DFT results

PET-OMat-S (machine-learned potential) gives ordered Mg0.5Cd0.5S (P3m1, no. 156) (uniaxial [1-100] strain of +1%) an average volume per atom of 24.7 Å3/atom.

PBE gives ordered WGe0.2Si1.8 (Fmm2, no. 42) (uniaxial [010] strain of -2.4%, laterally clamped) a mean nearest-neighbor separation of 2.581 Å, a minimum first-shell coordination distance d_min of W of 2.565 Å and a largest W–ligand distance in the first coordination shell of 2.670 Å.

PBE0 predicts that ordered Rb0.5Na0.5HO (Pm, no. 6) has a calculated E_g of 4.87 eV.

r2SCAN predicts that HfTiO4 (I-4m2) has an average volume per atom of 12.7 Å3/atom.

PET-OMat-S (machine-learned potential) gives CsSnBrCl2 (P4/mmm) an average volume per atom of 37.5 Å3/atom.

Stillinger-Weber (force field) gives a freestanding sheet of molybdenum(IV) selenide (-1% in-plane biaxial strain) a strain-induced change in total energy of 2.718 meV/atom and an average in-plane stress (tensile positive) of -1.410 N/m.

optB88-vdW predicts that WReS2Se2 (P-6m2, no. 187) (at 4 GPa) has an average volume per atom of 18.6 Å3/atom.

When NbN (hexagonal epsilon-NbN, P63/mmc) is measured, the bulk modulus is 373.3 GPa (ceramic, 300 K, ultrasonic interferometry). PBE gives WC-type NbN (P-6m2) a K_0 of 314 GPa.

In the lab, WP (Pnma) shows a volume of 14.39 Å³/atom (diffraction). r2SCAN predicts that tungsten monophosphide (P-6m2, no. 187) has an average volume per atom of 14.5 Å3/atom.

RPBE predicts that ordered CrSe0.5Te0.5 (Amm2, no. 38) has a net spin moment of 0.00 μB/atom.

PBEsol predicts that D022 niobium trialuminide (uniaxial [001] strain of +1.2%) has a frequency of the lowest Γ-point optical mode (negative values denote imaginary frequencies) of 169.4 cm⁻¹.

PBEsol gives MgAuSn (F-43m) (on the lattice of MgCuSn) a density of states within about 0.2 eV of the Fermi energy of 0.303 states/eV per atom and an avg. Fermi velocity v_F of 11.32 10⁵ m/s.

PET-OMat-S (machine-learned potential) predicts that a freestanding sheet of WMo2Re2S10 (tungsten molybdenum rhenium sulfide) (+2.4% in-plane biaxial strain) has a strain-induced change in total energy of 15.25 meV/atom and an average in-plane stress (tensile positive) of 3.288 N/m.

PBE predicts that Mn3Ti2Si3 (manganese titanium silicide) (Ima2, no. 46) has an average volume per atom of 13.1 Å3/atom.

TASK gives Mg3NH3 (Pm-3m) a calculated E_g of 4.69 eV.

PBEsol gives Li2ZnSnSe4 (I-4) (+1% biaxial strain in the (001) plane) an electron band mass of 0.24 m_0.